Calculated properties

1. HfZrS3Se (P3m1): MACE-MPA-0+D3(BJ) (machine-learned potential) elastic constant C44 7.97 GPa
2. wurtzite aluminium antimonide (P6<sub>3</sub>mc): PET-MAD-S 1.6+D3(BJ) (machine-learned potential) elastic constant C44 21.83 GPa, Poisson's ratio (Hill average) 0.283, Vickers hardness (empirical estimate) 4.065 GPa, longitudinal speed of sound in a polycrystal 4.577 km/s, transverse speed of sound in a polycrystal 2.518 km/s, elastic Debye temperature 271.7 K; vs measured: AlSb (F-43m): Poisson's ratio 0.268 (isotropic average of measured elastic constants), longitudinal speed of sound 4.91 km/s, transverse speed of sound 2.84 km/s; AlSb (zinc blende, F-43m): microindentation hardness 400 kgf/mm² (20 g load, PMT-3 microhardness tester); AlSb (zincblende, F-43m): Debye temperature 292 K (300 K)
3. Zn<sub>8</sub>S<sub>4</sub>Te<sub>3</sub>Se (P3m1): PET-OMat-S (machine-learned potential) elastic constant C44 20.42 GPa
4. Ga<sub>6</sub>PAs<sub>4</sub>Sb (R3): PET-OMAD-S (machine-learned potential) elastic constant C44 29.52 GPa
5. Mn3Fe3Ni2 (P4mm): MEAM (force field) elastic constant C44 66.41 GPa, Poisson's ratio (Hill average) 0.355
6. wurtzite aluminium phosphide (P6<sub>3</sub>mc): PET-MAD-S 1.6 (machine-learned potential) elastic constant C44 39.80 GPa
7. In<sub>3</sub>P<sub>2</sub>Sb (P3m1): r2SCAN+D3(BJ) (remark: doubtful) elastic constant C44 24.77 GPa, Poisson's ratio (Hill average) 0.305, Vickers hardness (empirical estimate) 3.797 GPa, longitudinal speed of sound in a polycrystal 4.170 km/s, transverse speed of sound in a polycrystal 2.207 km/s, elastic Debye temperature 241.0 K
8. Ti4InAlC2 (P-6m2): PET-OMAD-S (machine-learned potential) elastic constant C44 87.34 GPa
9. FeBi<sub>2</sub>ScO<sub>6</sub> (R3): CHGNet 0.3.0 (machine-learned potential) elastic constant C44 38.48 GPa, Poisson's ratio (Hill average) 0.303, longitudinal speed of sound in a polycrystal 4.235 km/s, transverse speed of sound in a polycrystal 2.250 km/s, elastic Debye temperature 314.8 K
10. MoNbN<sub>2</sub> (P-3m1): PET-OMAD-S (machine-learned potential) elastic constant C44 254.1 GPa
11. Ca<sub>2</sub>Sb (I4/mmm): DFT-PBE (remark: doubtful) elastic constant C44 23.52 GPa, Poisson's ratio (Hill average) 0.205, longitudinal speed of sound in a polycrystal 4.437 km/s, transverse speed of sound in a polycrystal 2.704 km/s, elastic Debye temperature 280.1 K
12. alpha-quartz silicon dioxide (P3<sub>2</sub>21): SevenNet-l3i5 (machine-learned potential) elastic constant C44 50.44 GPa, Poisson's ratio (Hill average) 0.040, longitudinal speed of sound in a polycrystal 5.854 km/s, transverse speed of sound in a polycrystal 4.053 km/s, elastic Debye temperature 552.3 K; vs measured: C44 58.65 GPa (α-quartz, single crystal, 298 K, constant electric field), Poisson's ratio 0.08 (α-quartz, isotropic average), longitudinal speed of sound 5900 m/s (quartz), transverse speed of sound 4.09 km/s (295 K, Voigt-Reuss-Hill average of measured elastic constants), Debye temperature 572 K (α, calorimetric, from low-temperature specific heat)
13. PdLi (Pm-3m), same cell size and shape as MgPd: DFT-PBE elastic constant C44 25.89 GPa, Poisson's ratio (Hill average) 0.276
14. In<sub>7</sub>P<sub>4</sub>As<sub>3</sub> (R3m): PET-OMat-S (machine-learned potential) elastic constant C44 25.26 GPa, Poisson's ratio (Hill average) 0.270, Vickers hardness (empirical estimate) 4.357 GPa, longitudinal speed of sound in a polycrystal 4.314 km/s, transverse speed of sound in a polycrystal 2.422 km/s, elastic Debye temperature 264.9 K
15. Cr<sub>2</sub>CaSrO<sub>4</sub> (I4/mmm): SevenNet-0 (machine-learned potential) (remark: not the ground state) elastic constant C44 25.82 GPa, Poisson's ratio (Hill average) 0.269, longitudinal speed of sound in a polycrystal 5.963 km/s, transverse speed of sound in a polycrystal 3.355 km/s, elastic Debye temperature 464.3 K
16. AlIn<sub>2</sub>P<sub>2</sub>As (P3m1), same cell size and shape as In<sub>2</sub>GaP<sub>2</sub>As: MACE-MPA-0 (machine-learned potential) elastic constant C44 24.10 GPa, Poisson's ratio (Hill average) 0.311, longitudinal speed of sound in a polycrystal 5.012 km/s, transverse speed of sound in a polycrystal 2.623 km/s, elastic Debye temperature 295.9 K